Task: estimate the r2SCAN+D3(BJ) result for CaS3 (calcium trisulfide) (Aea2).
Answer: enthalpy of formation -1.26 eV atom⁻¹

Task: estimate the HSE result for hexagonal FeGe (P6/mmm) (-1.2% uniaxial strain along [1-100]) (remark: without LO-TO splitting).
Answer: highest phonon wavenumber at q = 0 (without LO–TO splitting) 315 cm-1
Experimentally, unstrained FeGe (cubic B20, P213) has a highest zone-centre phonon of 290 cm⁻¹ (single crystal, far-infrared reflectivity).

Task: estimate the WC result for AuAs (Cmcm) (on the lattice of AuSb) (remark: doubtful: it relaxed to a cell whose proportions differ from the given one's by over 8%).
Answer: density of states within about 0.2 eV of the Fermi energy 0.595 states/eV per atom and average band velocity magnitude at EF 5.607 10⁵ m/s

Task: estimate the HISS+SOC result for As3Sc4Se (Cmmm).
Answer: density of states within about 0.2 eV of the Fermi energy 0.189 states/eV per atom

Task: estimate the r²SCAN result for Sc4Rh4Te3S (P-43m).
Answer: density ρ 7.025 g/cm^3, mean nearest-neighbor separation 2.668 Å, unit-cell parameter a 6.196 Å, mean separation ⟨d⟩ between tellurium and its 4 closest neighbors 2.698 Å and mean separation ⟨d⟩ between sulfur and its 4 closest neighbors 2.638 Å

Q: What does GGA-PBEsol give for O8PbSi2Sn (Cmm2)?
A: The hole effective mass (harmonic mean over directions) is 1.613 mₑ, the arithmetic mean of the Voigt and Reuss shear moduli is 107.3 GPa, the Hill-averaged Young's modulus is 274.7 GPa, the Poisson's ratio from the Hill-averaged bulk and shear moduli is 0.280 and the speed of sound (longitudinal, polycrystalline) is 7.148 km/s.

Q: What does r²SCAN give for CsGaSe2 (C2/c)?
A: The unit-cell parameter a is 7.758 Å, the b-axis lattice constant is 12.70 Å, the c lattice constant is 6.196 Å, the density ρ is 4.278 g/cm^3, the mean nearest-neighbor separation is 2.768 Å and the conventional unit cell angle β is 113.5 degrees.
As measured, CsGaSe2 (C2/c) has a = 11.048 Å (293 K, powder X-ray diffraction, on the paper's own axes).

Q: What does SevenNet-l3i5 (machine-learned potential) give for Br6LiRu (R-3) (remark: not the ground state)?
A: The lowest zone-center optical phonon frequency (negative if imaginary) is 33.58 cm-1.

Task: estimate the HSE06+D3(BJ) result for GaIn3SSe3 (R3m) (at p = 2 GPa).
Answer: theoretical direct band gap 1.310 eV

Task: estimate the PET-MAD-S 1.6 (machine-learned potential) result for Al5AsSb4 (R3m) (-1.6% (0001) biaxial strain).
Answer: strain energy 5.496 meV/atom and average in-plane stress (tensile positive) -1.976 GPa

Task: estimate the optB86b-vdW+SOC result for cubic tetranickel nitride (-2.4% equibiaxial strain in (001), other strain components zero).
Answer: density of states within about 0.2 eV of the Fermi energy 1.524 states/eV per atom, maximum site-projected spin moment 0.575 Bohr magnetons and largest single-atom μ_orb (magnitude) 0.081 Bohr magnetons

Task: estimate the GGA-PBEsol result for Pt2SSe (Fmmm) (under uniaxial strain of -0.75% in the [100] direction).
Answer: cell volume per atom 19.7 Å^3/atom

Task: estimate the GGA-PBEsol result for AlTiZr2 (P4/mmm).
Answer: density of states within about 0.2 eV of the Fermi energy 1.050 states/eV per atom, average band velocity magnitude at EF 3.357 10⁵ m/s, unscreened plasma energy averaged over polarisation directions 4.819 eV, intraband plasma frequency ωp (E ∥ ab) 4.981 eV, free-carrier plasma energy in the c direction 4.478 eV and orientation-averaged ρλ product 8.863 10⁻¹⁶ Ω m²

Q: What does r²SCAN give for GaO2Pd (P63/mmc)?
A: The density of states within about 0.2 eV of the Fermi energy is 0.113 states/eV per atom.

Q: What does SevenNet-l3i5 (machine-learned potential) give for Cd3Te7Zn4 (R3m)?
A: The cell volume per atom is 32.4 Å^3/atom.

Q: What does rev-vdW-DF2 give for PtS2Se2Sn (Cm) (remark: without LO-TO splitting)?
A: The highest phonon wavenumber at q = 0 (without LO–TO splitting) is 301 cm-1.

Task: estimate the OFR2 result for MgO2Tl2 (R-3m).
Answer: theoretical VBM–CBM gap 0.94 eV

Q: What does SevenNet-l3i5 (machine-learned potential) give for CuNiP2Sr2 (P-6m2)?
A: The cell volume per atom is 20.5 Å^3/atom.

Q: What does GAM give for NaRbSb2Zn2 (P-3m1)?
A: The Debye temperature from elastic constants is 194.4 K.

Q: What does GGA-PBEsol give for MoN2Ta (Pmma)?
A: The bulk elastic modulus is 365 GPa.

Task: estimate the BLYP result for SrCaIn4O8 (F-43m).
Answer: ⟨ε∞⟩ 3.921, isotropically averaged refractive index n(λ → ∞) 1.980 and Δn (ne − no) 0.000

Q: What does mBEEF give for VRuO4 (Cmmm) (remark: doubtful: the cells may be in different spin or electronic states, so their differences needn't come from the stated change)?
A: The enthalpy of formation is -1.87 eV atom⁻¹.

Task: estimate the B3PW91 result for Ca2NaOSb (P4/mmm) (lattice parameters set to NaCa2AsO values).
Answer: theoretical VBM–CBM gap 1.58 eV

Q: What does GGA-PBEsol give for MnO6Pd2Pt (Cmmm) (-0.75% (001) biaxial strain)?
A: The density of states within about 0.2 eV of the Fermi energy is 0.386 states/eV per atom, the spin polarisation near the Fermi level is -37.10 %, the maximum site-projected spin moment is 3.489 Bohr magnetons, the strain energy is 0.603 meV/atom and the average in-plane stress (tensile positive) is -1.259 GPa.